Benchmark for K3VS4 (Pnma)

Volume: calculated: r2SCAN+rVV10 26.92 Å³/atom | expt.: 27.56 Å³/atom (diffraction)